## SnCSi4 (space group P1)
DFT-PBE results
remark: doubtful: it includes the strain energy of another functional's geometry
ΔH_mix relative to SnSi2 (Cm) and CSi2 (Cm): 50.01 meV/atom

## wurtzite ZnTe (space group P63mc), (11-20) surface, 8.7 Å film
HSE06@PBE results
CBM depth below vacuum: 3.12 eV
experiment: ZnTe (zincblende, F-43m): electron affinity = 3.53 eV (300 K)

## zincblende SiGe
DFT-r2SCAN results
lattice parameter a: 5.544 Å
density ρ: 3.927 g cm⁻³
avg. NN distance r_NN: 2.400 Å
average distance between Ge and its 4 nearest neighbours: 2.400 Å

## Ta3CN2(010) surface (space group Amm2), slab thickness = 18.3 Å
DFT (LDA) results
remark: doubtful: it includes the strain energy of another functional's geometry
surface energy σ: 3.80 J/m^2

## BiSbSe2Te (space group R3m), sheet, 2 layers
revPBE+D3(BJ) results
ionisation energy: 5.13 eV

## W2MoN3 (space group R32), neutral interstitial B atom (B_i), 24-atom simulation cell, with respect to the elemental phases
DFT-PBEsol results
defect formation energy: 3.51 eV

## BiSbTe3, I substitutional on Te (I_Te) (next to 1 Bi and 2 Sb) in a sheet, 1 of 12 replaced
DFT-PBE results
remark: doubtful
work function Φ: 4.31 eV

## Ge4S7Se (space group P3m1)
PBE+D3(BJ) results
density ρ: 4.170 g cm⁻³
avg. NN distance r_NN: 2.430 Å
lattice parameter a: 3.432 Å
c lattice constant: 23.19 Å
average distance between Ge and its 6 nearest neighbours: 2.435 Å

## GaAlN2 (space group P3m1), neutral interstitial H atom (H_i), 36 atoms/cell
WC results
net magnetic moment of the simulation cell (spin only): 0.926 μB
maximum site-projected spin moment: 0.213 μB

## Ag3CuAu2In2 (space group Pmm2)
DFT (LDA) results
N(E) within ~0.4 eV of E_F: 0.272 states/eV per atom

## TeSe(100) surface (space group C2), slab thickness = 16.5 Å
PET-MAD-S 1.6+D3(BJ) (machine-learned potential) results
surface energy σ: 0.52 J/m^2

## GaAs, (110) film, about 10 Å thick, with Sb for the outermost As
HSE06@PBE results
ionisation energy: 4.79 eV

## GeSb2Te4 (space group R3m), sheet, 2 layers
HSEsol results
remark: doubtful: the step to a band edge, which was taken from another method's bands, may not hold here
theoretical E_gap: 0.00 eV

## Al3InP4 (space group P-43m)
GFN1-xTB (tight binding) results
transverse acoustic velocity v_T in polycrystalline form: 3.230 km s⁻¹
Debye temperature from elastic wave velocities: 380.1 K

## Ga2AlPAs2(11-20) surface (space group P3m1), slab thickness = 5.9 Å
PBEsol+D3 results
ionisation energy: 5.21 eV

## Ge2BiSbTe5 (space group R3m)
rev-vdW-DF2 results
enthalpy of formation: -0.12 eV atom⁻¹

## HfZr2Se6 (space group R-3), atomically thin sheet, 3-layer stack
PBE+D3(BJ) results
ionisation energy: 5.46 eV

## Ta2TiMoC2 (space group P3m1), Mn substitutional on Ti (Mn_Ti), 1 of 4 replaced
DFT-r2SCAN results
ΔE_sub: 1.38 eV

## GaAl4 (space group P-1), neutral interstitial B atom (B_i), Al-rich case, periodic cell with 35 atoms
DFT-PBEsol results
defect formation energy: 1.24 eV

## Hf2SSe3 (space group Pm)
PBE0@PBE results
theoretical direct gap E_g,dir: 2.220 eV
experiment: Hf2SSe3 (alloy, P-3m1): band gap = 1.35 eV (300 K, optical absorption edge)

## alpha-GeSe (space group Pnma), sheet, 1 layer
DFT (LDA) results
ionisation energy: 4.40 eV
experiment: GeSe (orthorhombic (GeS-type, Pnma)): ionisation energy = 5.47 eV (photoemission)

## CdZn5S3Te3 (space group P3m1), P substitutional on Te (P_Te) (next to 1 Cd and 3 Zn), 1 of 9 replaced
AM05 results
remark: doubtful
net magnetic moment of the simulation cell (spin only): 0.210 μB
maximum site-projected spin moment: 0.045 μB

## Be3Ni (space group I4/mmm)
DFT-PBE results
N(E) within ~0.2 eV of E_F: 0.249 states/eV per atom
average Fermi velocity: 6.765 10⁵ m/s

## WCr2Si6 (space group C222)
SevenNet-0 (machine-learned potential) results
enthalpy of formation: -0.39 eV atom⁻¹